{"formula": "AlBN2", "sg": "P3m1", "case": "Ge-for-B substitution, under -1% of biaxial strain in the (0001) plane, 1 in 9", "xc": "mBJ", "calculated maximum bandgap in the neighbourhood of the Fermi energy [eV]": 3.271, "calculated occupied-unoccupied gap [eV]": 0.000}
{"formula": "TiN(10-10) surface", "sg": "P6_3/mmc", "case": "10.1 Å film", "xc": "PBEsol", "mean density of states in a window of roughly ±0.2 eV centred on E_F [states/eV per atom]": 0.421}
{"formula": "BaAlSi", "sg": "P-6m2", "case": "Ga-for-Si substitution, 25% Ga", "xc": "WC", "mean density of states in a window of roughly ±0.4 eV centred on E_F [states/eV per atom]": 0.545}
{"formula": "MgO", "sg": "Fm-3m", "case": "(110) surface, 4.5 Å film", "xc": "r2SCAN", "surface energy γ [J/m2]": 2.61, "experimental value": "MgO (Fm-3m): surface energy 1.2 J/m² (experimental)"}
{"formula": "SrCaTiMnO6", "sg": "Pmmm", "xc": "WC", "remark": "doubtful: it includes the strain energy of another functional's geometry", "ΔE_mix vs. P4/mmm Sr2TiMnO6 and P4/mmm Ca2TiMnO6 [meV per atom]": 1.692}
{"formula": "SnGeO4", "sg": "Cmmm", "case": "(100) surface, 9.7 Å film", "xc": "HSE06", "E_vac − E_CBM [eV]": 6.85}
{"formula": "Mg4Zn2S3Te3", "sg": "Cm", "xc": "PBEsol", "remark": "doubtful", "orientationally averaged electronic relative permittivity ε_r,∞": 5.792, "mean long-wavelength refractive index": 2.407}
{"formula": "PtPdSe4", "sg": "P2/m", "xc": "PBE+D3(BJ)", "lattice parameter along the a axis [angstrom]": 4.769, "b-axis lattice constant [angstrom]": 3.765, "lattice parameter c [angstrom]": 6.538}
{"formula": "In2ScGaAl4O12", "sg": "P1", "xc": "optB88-vdW", "remark": "doubtful: it includes the strain energy of another functional's geometry", "ΔE_mix vs. Cm InGaAl2O6 and Cm InScAl2O6 [meV per atom]": 11.41}
{"formula": "Sb2Te3", "sg": "R-3m", "case": "two-dimensional (2D) nanosheet, 1 layer", "xc": "HSE06", "E_vac − E_CBM [eV]": 4.09}
{"formula": "PbCdSSe", "sg": "R3m", "xc": "HSE06", "calculated lowest direct bandgap [eV]": 2.003}
{"formula": "beta-NiAl", "xc": "PBEsol", "mean density of states in a window of roughly ±0.2 eV centred on E_F [states/eV per atom]": 0.427, "Fermi-surface average of v_F [10⁵ m/s]": 7.218}
{"formula": "rocksalt ZnO", "sg": "Fm-3m", "xc": "PBEsol", "atomic volume [Å³/atom]": 9.7, "experimental value": "ZnO (P63mc): volume 11.90 Å³/atom (293 K, diffraction)"}
{"formula": "Na3OCl", "sg": "Pm-3m", "case": "P substituting for O, 12.5% P", "xc": "PBEsol", "total magnetization of the cell [μB]": 0.997, "largest atomic spin magnetic moment [μB]": 0.309}
{"formula": "Al3P2As(100) surface", "sg": "Pmn2_1", "case": "9.9 Å film", "xc": "PBE", "surface energy γ [J/m2]": 0.82}
{"formula": "rocksalt PbSe(001) surface", "case": "18.3 Å film", "xc": "PBEsol", "calculated E_gap [eV]": 0.67, "experimental value": "bulk PbSe (halite, Fm-3m): band gap 0.26 eV (298 K)"}
{"formula": "CrB-type CaSi", "case": "Ge-for-Si substitution, 1 in 16", "xc": "r2SCAN", "mean density of states in a window of roughly ±0.4 eV centred on E_F [states/eV per atom]": 0.353}
{"formula": "Bi4SSe5", "case": "Ga-for-Bi substitution (site 2 of 4) in a sheet, 1 in 8", "xc": "PBEsol", "lattice parameter along the a axis [angstrom]": 4.076, "b-axis lattice constant [angstrom]": 7.049, "out-of-plane distance between the outermost atoms [angstrom]": 7.012, "mean dopant-site bond length (CN = 6) [angstrom]": 2.991, "per-atom area change ΔA/A_0 [%]": -0.837}
{"formula": "AlIn3Se4", "sg": "P1", "case": "two-dimensional (2D) nanosheet, 4 layers", "xc": "rVV10", "cleavage energy E_cl [J/m2]": 0.46}
{"formula": "WMoTe4", "sg": "P-6m2", "case": "Cr-for-Mo substitution, 1 in 4", "xc": "SevenNet-l3i5 (machine-learned potential)", "remark": "doubtful: it includes the strain energy of another functional's geometry", "substitutional energy [eV]": 0.82}
{"formula": "Ga4AlAs5(010) surface", "sg": "Cm", "case": "6.0 Å film", "xc": "HSE06@PBE", "ionisation energy [eV]": 5.45}
{"formula": "HfSn2S5Se", "sg": "Cm", "case": "two-dimensional (2D) nanosheet, 2 layers", "xc": "r²SCAN+D3(BJ)", "cleavage energy E_cl [J/m2]": 0.30}
{"formula": "Al", "sg": "Fm-3m", "xc": "PBEsol+D3(BJ)", "mean density of states in a window of roughly ±0.2 eV centred on E_F [states/eV per atom]": 0.390, "Fermi-surface average of v_F [10⁵ m/s]": 14.94}
{"formula": "Ti4HgPbC2", "sg": "P-6m2", "xc": "PBEsol", "lattice parameter along the a axis [angstrom]": 3.136, "lattice parameter c [angstrom]": 13.88}
{"formula": "IrCo2Pt(100) surface", "sg": "I-4m2", "case": "5.5 Å film", "xc": "PBE", "mean density of states in a window of roughly ±0.2 eV centred on E_F [states/eV per atom]": 1.726, "DOS spin polarization near E_F [%]": -42.27, "largest atomic spin magnetic moment [μB]": 1.892}
{"formula": "hexagonal GeO2", "case": "Bi-for-Ge substitution, 11.1% Bi", "xc": "WC", "calculated maximum bandgap in the neighbourhood of the Fermi energy [eV]": 1.916, "calculated occupied-unoccupied gap [eV]": 0.128, "experimental value": "undoped GeO2 (hexagonal, quartz type, P3121): band gap 6.6 eV"}
{"formula": "InGaO2", "sg": "R3m", "case": "sheet, 1 layer", "xc": "LDA", "remark": "doubtful", "ionisation energy [eV]": 6.72}
{"formula": "Sn3Si", "sg": "I-42d", "xc": "vdW-DF-cx", "atomic volume [Å³/atom]": 25.1}
{"formula": "Ru3TiAl2", "sg": "P-3m1", "xc": "WC", "remark": "doubtful: it includes the strain energy of another functional's geometry", "ΔE_mix vs. Pm-3m RuAl and Pm-3m RuTi [meV per atom]": -54.36}
{"formula": "BiSb3Te6", "case": "neutral Sb-on-Te antisite (site 4 of 6) in a sheet, 20-atom cell", "xc": "PBEsol", "remark": "doubtful", "total magnetization of the cell [μB]": 0.303, "largest atomic spin magnetic moment [μB]": 0.029}
{"formula": "SnPb2Ge3Se6", "case": "two-dimensional (2D) nanosheet", "xc": "HSE06", "remark": "doubtful: it includes the strain energy of another functional's geometry", "ΔE_mix vs. isostructural 2D SnGeSe2 and 2D PbGeSe2 [meV per atom]": -0.284}
{"formula": "Rb", "sg": "Im-3m", "case": "K substituting for Rb, 1 in 32", "xc": "PBE", "mean density of states in a window of roughly ±0.4 eV centred on E_F [states/eV per atom]": 0.888}